Simulation summary

* CaHF (space group F-43m, #216): HSE06@PBE calculated minimum direct band gap 6.688 eV
* Ru$_6$PtNiSi$_4$ (space group Pm, #6): DFT-PBE electronic DOS in a window of about ±0.4 eV centered on the Fermi energy 0.800 states/eV per atom
* Ag$_5$CuGaSn (space group Pmm2, #25), -0.75% uniaxial strain along [100]: revPBE+D3(BJ) electronic DOS in a window of about ±0.2 eV centered on the Fermi energy 0.262 states/eV per atom, ΔE vs. the undeformed cell 0.267 meV per atom, uniaxial normal stress (compression negative) -0.864 GPa
* CdSnS$_3$ (space group R3m, #160), +3% uniaxial strain along [1-100]: PBE+D3(BJ) lattice constant a 3.920 Å, lattice constant c 25.09 Å, volumetric mass density 4.991 g/cm3, avg. NN distance r$_{NN}$ 2.559 Å, shortest S–X distance (X in the first shell) 2.452 Å, longest S bond length in the first coordination shell 3.366 Å
* ZrFe$_4$Al$_8$ (space group I4/mmm, #139): DFT-PBE magnetization M 0.4 μB/atom
* Ti$_4$Ru$_2$CN (space group P-3m1, #164): rSCAN electronic DOS in a window of about ±0.2 eV centered on the Fermi energy 0.472 states/eV per atom
* Pb2HfZrO6 (space group P4mm), -1.6% biaxial strain in the (110) plane: DFT-PBE calculated minimum direct band gap 2.454 eV
* 2H-SiC (space group P63mc), -2.25% uniaxial strain along [11-20], other dimensions held: DFT-PBEsol (remark: without LO-TO splitting) maximum zone-center phonon frequency (no LO-TO splitting) 840 cm-1; vs experiment: unstrained SiC (3C (zinc blende), F-43m): highest zone-centre phonon = 797.5 cm⁻¹ (292 K, FTIR reflectance)
* ScBN$_2$ (space group R3m, #160): DFT (LDA) harmonic average of the effective mass of holes over crystal directions 2.456 m_e
* GaAlNAs (space group P3m1, #156), +1.5% uniaxial strain along [1-100]: rev-vdW-DF2 (remark: doubtful) ΔE vs. the undeformed cell 1.122 meV per atom
* hexagonal diamond Si (space group P6$_3$/mmc, #194), +0.5% uniaxial strain along [1-100]: DFT-PBEsol atomic volume 20 Å^3/atom; vs experiment: unstrained Si (Fd-3m): volume = 20.02 Å³/atom (298 K, diffraction)
* PbSc$_2$TiO$_6$ (space group R32, #155), at 6 GPa: DFT-r2SCAN electron effective mass 1.85 m_e
* Cu$_3$S$_2$Se (space group P-6m2, #187), +2.4% uniaxial strain along [0001], other dimensions held: DFT-PBEsol (remark: doubtful) uniaxial normal stress (compression negative) 3.755 GPa
* ordered ZnGa$_{1.5}$Al$_{0.5}$O$_4$ (space group R-3m, #166), +0.75% biaxial strain in the (0001) plane: PBE0@PBE calculated minimum direct band gap 5.348 eV
* MgZn5O6 (space group R3): DFT-PBEsol calculated bandgap energy 1.1 eV
* BaTiO$_2$S (space group Pm, #6), -2.4% uniaxial strain along [010]: DFT-PBE atomic volume 19 Å^3/atom
* L10 FePt (space group P4/mmm), +1% biaxial strain in the (001) plane: DFT (LDA) magnetization M 1.6 μB/atom; vs experiment: unstrained FePt (P4/mmm): net moment = 1.7 μB/atom
* Ir$_{11}$Ni (space group P-6m2, #187): PET-OMAD-S (machine-learned potential) lowest zone-center optical phonon frequency (negative if imaginary) 28.50 cm-1
* wurtzite CdTe: r2SCAN+D3(BJ) harmonic average of the effective mass of holes over crystal directions 0.249 m_e; vs experiment: CdTe (F-43m): hole mass = 0.72 m_e
* Bi4P3Cl3 (space group C2/m): PBE+D3(BJ) atomic volume 25 Å^3/atom
* ordered Ge$_{0.3}$Si$_{0.7}$ (space group I-4m2, #119): GFN1-xTB (tight binding) atomic volume 23 Å^3/atom
* MgGeN$_2$ (space group R3m, #160): DFT-PBE bulk modulus K 128 GPa
* ordered Mg$_{0.6}$Cd$_{0.4}$O (space group I4/mmm, #139): DFT-PBE heat of formation -2.0 eV atom⁻¹
* ordered In$_{0.75}$Ga$_{0.25}$Se$_{0.75}$S$_{0.25}$ (space group P3m1, #156), +1.6% biaxial strain in the (0001) plane: HSE06@PBE calculated bandgap energy 0.7 eV